{"formula": "LiBSe₂", "sg": "I4̄2d", "case": "at 1.5 GPa", "xc": "PBEsol", "volume [Å³ per atom]": 17.0}
{"formula": "CaMo₂O₄", "sg": "I4₁/amd", "case": "+1.2% axial strain in the [100] direction", "xc": "r²SCANh", "calculated band gap [eV]": 2.01}
{"formula": "Cs₄ZnP₂", "sg": "R3̄m", "xc": "LDA", "mean electron mass [electron masses]": 0.28}
{"formula": "Nb₂SnS₂Se₄", "sg": "P3m1", "xc": "HSE06+D3(BJ)", "calculated band gap [eV]": 0.00}
{"formula": "CdSn₂As₂", "sg": "R3̄m", "case": "sheared by +4.5% between the [112̄0] and [11̄00] axes", "xc": "r²SCAN", "remark": "without LO-TO splitting", "top optical phonon [cm⁻¹]": 184}
{"formula": "K₂PI₅", "sg": "I4mm", "xc": "DD-RSH-CAM", "calculated smallest direct gap [eV]": 3.384}
{"formula": "Cs2MgI2Cl2", "sg": "I4/mmm", "case": "-1.5% uniaxial strain along [100]", "xc": "SCAN+rVV10", "volume [Å³ per atom]": 35.9}
{"formula": "Au2ZnSiTe4", "sg": "I-4", "xc": "HSE06", "energy of formation [eV per atom]": -0.21}
{"formula": "Ti₂N₂O", "sg": "I4/mmm", "xc": "r²SCAN", "remark": "doubtful", "mean electron mass [electron masses]": 0.32}
{"formula": "CaNb₂O₆", "sg": "C2/m", "xc": "MACE-MPA-0 (machine-learned potential)", "volume [Å³ per atom]": 14.4, "experimental value": "CaNb2O6 (Pbcn): volume 12.41 Å³/atom (diffraction)"}
{"formula": "PtNO2F6", "sg": "Cmmm", "case": "at 3 GPa", "xc": "HISS", "net moment [μB per atom]": 0.10}
{"formula": "rock-salt CaO", "sg": "Fm-3m", "case": "+2% biaxial strain in the (110) plane, other dimensions held", "xc": "PBEsol", "calculated band gap [eV]": 3.49, "experimental value": "unstrained CaO (Fm-3m): band gap 6.9 eV (direct, optical)"}
{"formula": "rock-salt LaSe", "xc": "PET-OMAD-S (machine-learned potential)", "longitudinal speed of sound in a polycrystal [km/s]": 4.085, "transverse speed of sound in a polycrystal [km/s]": 1.688, "elastic Debye temperature [K]": 188.9, "experimental value": "Debye temperature 231 K (NaCl type, calorimetric, from specific heat at helium temperatures)"}
{"formula": "KRb₂Cu₃P₂", "sg": "R3̄m", "xc": "HISS", "volume [Å³ per atom]": 25.7}
{"formula": "Nb₂FePtSn₂", "sg": "I4̄2d", "case": "(100) in-plane biaxial strain of +3%, no out-of-plane cell relaxation", "xc": "r²SCAN", "remark": "without LO-TO splitting", "top optical phonon [cm⁻¹]": 245}
{"formula": "Zr₃Te₂Se", "sg": "R32", "xc": "r²SCAN", "density [g/cm³]": 7.335, "mean distance to the nearest neighbour [Å]": 2.854, "lattice constant a [Å]": 6.473, "lattice constant c [Å]": 11.38, "mean distance from Te to its 6 nearest neighbours [Å]": 2.890, "mean distance from Se to its 6 nearest neighbours [Å]": 2.843}